Computed values

Q: What does vdW-DF2 give for neutral Te on the Ti site (Te_{Ti}) in TiWS₂Te₂ in #187 (24-atom cell, from the pure elements) (remark: doubtful: it includes the strain energy of another functional's geometry)?
A: The ΔEf is 3.80 eV.

Q: What does GGA-PBEsol give for B substituting for Ge (site 2 of 2) in SnGe2WO8 in Cmm2 (1 in 4)?
A: The length of lattice vector a is 6.532 Å, the lattice parameter b is 6.509 Å, the unit cell dimension c is 6.219 Å, the average distance from the dopant site to its 6 nearest neighbors is 2.030 Å and the per-atom volume change ΔV/V0 is 1.785 %.

In the lab, CdGeAs2 (I-42d) shows a shear modulus of 28 GPa, a Young's modulus of 76.2 GPa, a C11 of 98 GPa (single crystal), a C12 of 60.5 GPa (single crystal), a C13 of 59.7 GPa (chalcopyrite, single crystal, 290 K, ultrasonic wave velocity) and a C33 of 86.6 GPa (single crystal).
Q: What does GGA-PBE give for chalcopyrite CdGeAs₂?
A: The modulus of rigidity (Hill average) is 26.88 GPa, the VRH Young's modulus is 68.97 GPa, the elastic constant C11 is 79.92 GPa, the elastic constant C12 is 40.35 GPa, the elastic constant C13 is 41.31 GPa and the elastic constant C33 is 71.41 GPa.

Task: estimate the r²SCAN result for SnHg₃ in #12.
Answer: mean density of states in a window of roughly ±0.4 eV centred on EF 0.384 states/eV per atom

Task: estimate the DFT-LDA result for Ge₃C(112̄0) in #160 (5.4 Å film).
Answer: mean density of states in a window of roughly ±0.2 eV centred on EF 0.437 states/eV per atom

Q: What does GGA-PBEsol give for the (010) surface of ZrTiSi2 in Pmc21 (10.3 Å film)?
A: The electron work function is 3.81 eV.

Q: What does revPBE+D3(BJ) give for a neutral vacancy on the Te sublattice (V_{Te}) in Cd₄Se₃Te in #156 (32-atom cell, from the pure elements) (remark: doubtful: it includes the strain energy of another functional's geometry)?
A: The ΔEf is 2.51 eV.

Task: estimate the PET-OMat-S+D3(BJ) (machine-learned potential) result for a sheet of Hf2SSe3 in P-3m1 (2 layers).
Answer: cleavage energy Ecl 0.43 J/m²

Q: What does PBE+D3 give for S substituting for P in CuAu-ordered Ga2PAs in P-4m2 (1 in 8)?
A: The ΔE_sub is 0.36 eV.

Task: estimate the GGA-PBEsol result for In substituting for Al (site 1 of 2) in Ni4GaAl3 in P4/mmm (8.33% In).
Answer: length of lattice vector a 5.755 Å, unit cell dimension c 2.891 Å, average distance from the dopant site to its 8 nearest neighbors 2.577 Å and per-atom volume change ΔV/V0 1.812 %

Q: What does DFT-LDA give for NaLi5Sb2 in P3m1?
A: The cell volume per atom is 20.0 Å³/atom.

Q: What does GGA-PBEsol give for Y₂InSc₂N₅(010) in #71 (9.3 Å film)?
A: The electron affinity χ is 3.03 eV.

When Co3O4 (Fd-3m) is measured, the ordered moment is 3.02 μB (normal spinel, for Co).
Q: What does GGA-PBEsol give for Co₃O₄ in #227 (remark: not the ground state)?
A: The largest single-site spin moment (m_max) is 2.278 Bohr magnetons.

Task: estimate the PET-OMat-S (machine-learned potential) result for a neutral vacancy on the Ni sublattice (V_{Ni}) (next to 6 Fe and 6 Ni) in FeNi in #69 (32-atom cell, Ni-rich).
Answer: ΔEf 1.76 eV

Measurements on ZrO2 (monoclinic, P21/c) find a mean surface energy of 3.4 J/m² (surface enthalpy, anhydrous surface, averaged over facets, calorimetry on nanoparticles).
Task: estimate the PET-MAD-S 1.6 (machine-learned potential) result for ZrO₂(100) in #29 (10.5 Å film) (remark: doubtful: a label or description may not fit the structure that was computed).
Answer: specific surface energy 1.47 J/m²

Q: What does GGA-PBEsol give for a (001) slab of NbTa₂Ge₄Si₂ (about 13 Å thick (on the ordered crystal's own axes), with C for the outermost Ge)?
A: The average nearest-neighbor distance is 2.156 Å, the distance between the outermost atomic planes is 10.43 Å and the distance from a substituted site to the nearest host atom in the film is 2.016 Å.